DFT results

Calculations on a slab cut parallel to the (010) plane of YScInN$_{3}$ (thickness ≈ 7 Å, indices referred to the ordered cell, Al substituted for the outermost Y) with GGA-PBE yield a mean nearest-neighbour (NN) spacing of 2.177 Å, a thickness d from the bottommost to the topmost atom of 4.660 Å and a d$_{NN}$ between a substituted site and the rest of the film of 1.981 Å.
Calculations on the (110) B2 NiMn surface (t$_{film}$ = 4.1 Å) with GGA-PBEsol yield a net magnetic moment μ of 2.23 Bohr magnetons per atom.
Calculations on molybdenum-site tantalum (TaMo) in 2H-molybdenum diselenide (1-in-8 doping, with +3.6% equibiaxial strain parallel to (0001)) with rev-vdW-DF2 yield a lattice constant a of 3.396 Å, a lattice parameter c of 12.77 Å, an average of the 6 shortest interatomic distances from the doping site of 2.587 Å and a volumetric strain based on volume per atom of -0.529 %.
Calculations on In$_{2}$Ga$_{3}$AlN$_{6}$ (space group Cm) with GGA-PBEsol yield an electron effective mass of 0.14 m_0.
With PET-MAD-S 1.6 (machine-learned potential), we obtain for Ga substituting for Al in Ti2AlC MAX phase (space group P63/mmc) (1 in 8) a ΔE$_{sub}$ of -0.24 eV.
With SCAN, we obtain for B substituting for C (site 1 of 6) in GeSi3C3Sn (space group Pm) (8.33% B) a density of states within about 0.4 eV of the Fermi energy of 0.061 states/eV per atom.
With GGA-PBE, we obtain for Y$_{3}$TlZnP$_{4}$ (space group P$\bar{4}$3m) a volume per atom of 30.2 Å^3/atom.
Calculations on orthorhombic iron diselenide with optB86b-vdW (remark: doubtful) yield a theoretical widest DOS gap near the Fermi level E$_{F}$ of 0.324 eV and a theoretical electronic gap between occupied and empty levels of 0.324 eV. Experiment gives FeSe2 (Pnnm) a band gap of 1.0 eV (orthorhombic).
Calculations on Cs2PdBr4 (space group P4/mmm) with PET-OMAD-S (machine-learned potential) yield a highest Γ-point phonon frequency of the simulation cell of 251.4 1/cm.
With PET-MAD-S 1.6+D3(BJ) (machine-learned potential), we obtain for neutral interstitial hydrogen ($\mathrm{H_{i}}$) in Sn$_{2}$S$_{3}$Se (space group P3m1) (pure-element reservoirs, 24-atom supercell) an E$_{f}$ of 0.36 eV.
Calculations on ferroelectric sodium nitrite with SevenNet-0 (machine-learned potential) yield a volume per atom of 13.8 Å^3/atom. In the lab, it shows a volume of 13.92 Å³/atom (diffraction).
Calculations on Cu$_{8}$O$_{2}$SeS (space group F$\bar{4}$3m) with LDA+U yield an electron effective mass of 0.46 m_0.
With GGA-PBEsol, we obtain for the (11-20) surface of TiN (space group P-6m2) (8.6 Å film) a mean nearest-neighbour (NN) spacing of 2.029 Å, a vertical distance between the film's topmost and bottommost nuclei of 6.891 Å and a separation of the closest pair of atoms of 1.913 Å.
With GGA-PBE, we obtain for CaCdZn (space group Ima2) a density of states within about 0.4 eV of the Fermi energy of 0.573 states/eV per atom.
Calculations on the (11$\bar{2}$0) CdMnSSe surface (space group R3m) (t$_{film}$ = 3.8 Å) with DFT-LDA (remark: not the ground state) yield a net magnetic moment μ of 1.25 Bohr magnetons per atom.
With PET-OMat-S (machine-learned potential), we obtain for In$_{3}$Al$_{2}$GaP$_{3}$As$_{3}$ (space group P31m) an isotropic aggregate V$_{P}$ of 4.876 km s⁻¹, a v$_{t}$ (polycrystal) of 2.725 km s⁻¹ and a Debye characteristic temperature from elastic data of 308.9 K.
With PET-MAD-S 1.6 (machine-learned potential), we obtain for LaPdRuSn$_{2}$ (space group I$\bar{4}$m2) a formation energy per atom of -0.57 eV per atom.
Calculations on a neutral vacant chlorine site (VCl) (site 1 of 2) in K$_{5}$Cl$_{4}$I (space group C2/m) (supercell of 30 atoms) with GGA-PBEsol (remark: doubtful) yield a net μ$_{spin}$ per cell of 1 μ_B.
Calculations on a neutral vacant phosphorus site (VP) in CuPt-ordered Ga$_{2}$PAs (pure-element reservoirs, 28-atom supercell) with GGA-PBE yield an E$_{f}$ of 2.18 eV.
With r²SCAN, we obtain for the (110) rock-salt europium monoxide surface (t$_{film}$ = 8.8 Å) (remark: doubtful: it includes the strain energy of another functional's geometry) an E$_{surf}$ of 1.17 J/m^2.
Calculations on a Zn atom occupying a B lattice site in cristobalite-like BPO4 (with 12.5% zinc) with HSE06@PBE yield a theoretical widest DOS gap near the Fermi level E$_{F}$ of 7.760 eV, a theoretical electronic gap between occupied and empty levels of 0.857 eV, a net μ$_{spin}$ per cell of 1 μ_B and a largest atomic spin magnetic moment of 0.131 μ_B.
With GFN1-xTB (tight binding), we obtain for Si5Ge3 (space group P-43m) a volume per atom of 22.8 Å^3/atom.
Calculations on the (001) yttrium niobate surface (space group P2/c) (t$_{film}$ = 5.3 Å) with GGA-PBEsol yield an electron affinity of 3.17 eV.
With PBE+D3(BJ), we obtain for a 2D form of In$_{3}$Se$_{2}$S (space group Cm) (N = 2 layers) an electron affinity of 4.58 eV.